DFT results

formula; symmetry; system; functional; remark; result; measured
BeHg2S2Se; P3m1, trigonal; -; DFT (PBEsol); -; energy of formation -0.36 eV/atom; -
CdCl2-type Cl2Ni; -; -; PET-OMat-S+D3(BJ) (machine-learned potential); -; volume 19.4 Å³/atom; volume = 20.31 Å³/atom (diffraction)
InAlSb2; P-4m2; +0.8% uniaxial strain along [001]; PBE+D4; without LO-TO splitting; top optical phonon 312 cm-1; -
Al3AsB2N6; P3m1, trigonal; -; PET-MAD-S 1.6 (machine-learned potential); -; volume 9.4 Å³/atom; -
alpha-GaO4P; P3121, trigonal; -; PBE0@PBE; -; computed smallest direct gap 7.242 eV; band gap = 7.1 eV
HfTaS2Se2; P3m1; -; PBE+D3(BJ); -; energy of formation -1.22 eV/atom; -
S4SnV; P3m1, trigonal; -0.75% isotropic strain within the (0001) plane; PBE+D3(BJ); -; "lattice constant a 3.445 Å; lattice constant c 11.47 Å; density 4.199 g/cm³; mean distance to the nearest neighbour 2.462 Å; shortest distance from S to its first shell of neighbours 2.399 Å; longest distance from S to its first shell of neighbours 2.526 Å"; -
CaO2Zn; P-6m2, hexagonal; -; DFT (PBE); -; lowest optical phonon at the zone centre (negative if imaginary) -143.8 cm⁻¹; -
As3In4P; Cmm2, orthorhombic; +2.4% isotropic strain within the (100) plane; DFT (PBE); -; lowest optical phonon at the zone centre (negative if imaginary) 50.34 cm⁻¹; -
AsBrCd2; R3m, rhombohedral; -; r²SCAN+D3(BJ); -; energy of formation -0.45 eV/atom; -
GeSiSn2; R3m, rhombohedral; -; DFT (PBE); -; volume 29.0 Å³/atom; -
AlGaIn2S6; R3, rhombohedral; -; SevenNet-l3i5 (machine-learned potential); -; "shear modulus (Hill average) 24.81 GPa; Young's modulus (Hill average) 67.54 GPa; elastic constant C11 130.1 GPa; elastic constant C12 72.74 GPa; elastic constant C13 49.70 GPa; elastic constant C33 128.0 GPa"; -
GePb; P63mc, hexagonal; +0.75% isotropic strain within the (11-20) plane; DFT (r2SCAN); -; "lattice constant a 4.488 Å; lattice constant c 7.410 Å; density 7.234 g/cm³; mean distance to the nearest neighbour 2.745 Å; shortest distance from Pb to its first shell of neighbours 2.745 Å; longest distance from Pb to its first shell of neighbours 2.770 Å"; -
Na2TaNbO6; R3; +2.25% shear strain between [1-100] and [0001]; DFT (PBEsol); -; computed smallest direct gap 4.312 eV; -
AlGaP2; P-4m2, tetragonal; -; DFT (PBEsol); -; volume 20.3 Å³/atom; -
AgCl2Na; R-3m, rhombohedral; -; PET-MAD-S 1.6 (machine-learned potential); -; volume 21.9 Å³/atom; -